Simulation summary

| Compound | Symmetry | System | Theory | Remark | Result | experiment |
|---|---|---|---|---|---|---|
| Ni | Im-3m | - | r2SCAN | - | electronic density of states near the Fermi level (within about 0.2 eV) 1.122 states/eV per atom; average vF 3.819 10⁵ m/s; spin polarization P close to the Fermi level -72.57 %; highest spin magnetic moment among all atomic sites 0.640 Bohr magnetons | Ni (Fm-3m): ordered moment = 0.6 μB (for Ni, reduced to saturation at 0 K) |
| rhombohedral CuFeHf₂O₆ | R3 | - | PBE | - | a-axis lattice constant 5.390 angstrom; c 14.27 angstrom; volumetric mass density 7.945 g/cm^3; average nearest-neighbor distance 2.040 angstrom | - |
| hexagonal ordered W₀.₅Mo₀.₅Se₂ | P-6m2 | (0001)-plane biaxial strain: +4.5% | GFN1-xTB (tight binding) | - | lowest ω_opt(Γ) (< 0 if imaginary) 14.60 cm^-1 | - |
| hexagonal SrAu₅ | P6/mmm | - | PET-OMat-S (machine-learned potential) | - | V/N 21.9 Å³/atom | volume = 21.10 Å³/atom (diffraction) |
| InAlO3 | R32 | R32 order with 12% unlike pairs | r2SCAN | doubtful: it includes the strain energy of another functional's geometry | formation energy from the elements -2.46 eV per atom | - |
| cubic V₆GaSn | Pm-3 | alternating spin-up and spin-down (111) planes | LDA | doubtful: it includes the strain energy of another functional's geometry | energy difference E − EFM (reference initialized as FM) -0.73 meV per V atom | - |
| hexagonal ordered W₀.₂₅Mo₀.₇₅Se₂ | P-6m2 | uniaxial strain ∥ [1-100]: -1% | PBE+D3(BJ) | - | strain-induced change in total energy 1.128 meV atom⁻¹; uniaxial stress (+ tensile, − compressive) -1.843 GPa | - |
| monoclinic KFeSe₂ | C2/c | (001)-plane biaxial strain: +1.5% | PBEsol | - | direction-averaged hole mass mh (harmonic mean) 0.983 m0; highest spin magnetic moment among all atomic sites 2.707 Bohr magnetons; strain-induced change in total energy 1.157 meV atom⁻¹; average in-plane normal stress (+ tensile, − compressive) 0.537 GPa | unstrained KFeSe2 (C2/c): ordered moment = 3 μB (for Fe, moment perpendicular to chain) |
| cubic perovskite BTO | - | - | r2SCAN | - | theoretical electronic band gap 2.24 eV | band gap = 3.41 eV (thermal gap from high-temperature equilibrium conductivity (above 600 C), conductivity minimum vs PO2) |
| tetragonal ThPt₂Si₂ | I4/mmm | - | PET-MAD-S 1.6 (machine-learned potential) | - | V/N 17.6 Å³/atom | - |
| fluorite-type PtSn2 | Fm-3m | - | revPBE | - | electronic density of states near the Fermi level (within about 0.2 eV) 0.358 states/eV per atom; average vF 9.127 10⁵ m/s | - |
| monoclinic HfZr₂O₆ | C2 | uniaxial strain ∥ [001]: -3% | HSE06@PBE | - | theoretical electronic band gap 6.07 eV | - |
| monoclinic ordered MoSi₀.₅Ge₁.₅ | Pm | P = 15 GPa | PBEsol | - | electronic density of states near the Fermi level (within about 0.4 eV) 0.120 states/eV per atom | - |
| orthorhombic ordered Pd₂Ge₀.₅Si₀.₅ | Pmc2₁ | - | SevenNet-l3i5 (machine-learned potential) | without LO-TO splitting | maximum zone-center phonon frequency (no LO-TO splitting) 390 cm^-1 | - |
| marcasite-type iron diphosphide | - | - | PBEsol | without LO-TO splitting | maximum zone-center phonon frequency (no LO-TO splitting) 493 cm^-1 | - |
| Sn2Ge3Si3 | R3m | - | SCAN | - | formation energy from the elements 0.13 eV per atom | - |
| rhombohedral ordered InTe₀.₅Se₀.₅ | R3m | (0001)-plane biaxial strain: -1.5% | PBE+D3(BJ) | doubtful: the gap is so narrow that the bands may be inverted | direction-averaged hole mass mh (harmonic mean) 0.096 m0 | - |
| orthorhombic PdCuSn₈ | C222 | uniaxial strain ∥ [100]: +1.2% | PBE | - | electronic density of states near the Fermi level (within about 0.2 eV) 0.426 states/eV per atom; uniaxial stress (+ tensile, − compressive) 0.398 GPa | - |
| tetragonal potassium hexachlorostannate | - | - | MACE-MPA-0+D3(BJ) (machine-learned potential) | - | energy difference ΔE with respect to the Fm-3m phase -3.02 meV atom⁻¹ | - |
| orthorhombic Y₂ScNb | Pmm2 | - | LDA | - | electronic density of states near the Fermi level (within about 0.2 eV) 1.205 states/eV per atom; average vF 2.395 10⁵ m/s | - |
| germanium telluride | - | two-dimensional crystal, isotropic in-plane strain of +2% | WC | - | theoretical direct band gap 0.883 eV | - |
| phosphorus | - | two-dimensional crystal | r2SCAN | - | average in-plane Young's modulus of the sheet 60.52 N/m | - |
| Nowotny–Juza lithium zinc phosphide | - | - | PBEsol | doubtful: the result may have an error that comes from the set-up or the analysis | bulk modulus 52 GPa | - |
| AlGaPSb | Pm | - | MACE-MPA-0 (machine-learned potential) | - | shear modulus (VRH average) 32.63 GPa; aggregate Young's modulus Y (VRH) 84.02 GPa; Poisson's ratio (Voigt–Reuss–Hill average) 0.287; empirically estimated Vickers hardness 4.928 GPa; longitudinal wave speed cL in a polycrystal 5.118 km/s; shear sound speed (polycrystalline) 2.796 km/s | - |
| rhombohedral Au₂In₃Sb | R3m | (0001)-plane biaxial strain: -0.75% | PBE | - | theoretical electronic band gap 0.00 eV | - |
| CdZnW2O6 | R3 | - | PBE | doubtful: it includes the strain energy of another functional's geometry | formation energy from the elements -1.50 eV per atom | - |
| rhombohedral TiCr₃S₆ | R3 | - | PBEsol | - | magnetic moment per atom 0.20 μ_B/atom | - |
| β′-TiNi₂Al | - | - | PBEsol | - | electronic density of states near the Fermi level (within about 0.2 eV) 0.851 states/eV per atom; average vF 3.078 10⁵ m/s; directionally averaged bare plasma frequency 4.256 eV; ρ0λ averaged over transport directions 8.899 10⁻¹⁶ Ω m² | - |
| wurtzite indium antimonide | - | under +2.25% shear between [0001] and [11-20] | PBE+D3(BJ) | - | strain-induced change in total energy 0.828 meV atom⁻¹; stress in shear 0.335 GPa | - |
| AlSb | P63/mmc | - | PBEsol | - | formation energy from the elements 0.01 eV per atom | AlSb (cubic, F-43m): formation enthalpy = -50.2 kJ/mol (298 K) |
| InGa7P8 | P3m1 | +3% biaxial strain in the (0001) plane | PET-OMat-S (machine-learned potential) | - | V/N 22.6 Å³/atom | - |
| rhombohedral Ga₇P₂As₅ | R3m | - | GFN1-xTB (tight binding) | - | elastic tensor component C44 28.80 GPa; Poisson's ratio (Voigt–Reuss–Hill average) 0.270; empirically estimated Vickers hardness 4.881 GPa; longitudinal wave speed cL in a polycrystal 4.694 km/s; shear sound speed (polycrystalline) 2.634 km/s; Debye temperature ΘD from the average sound velocity 304.5 K | - |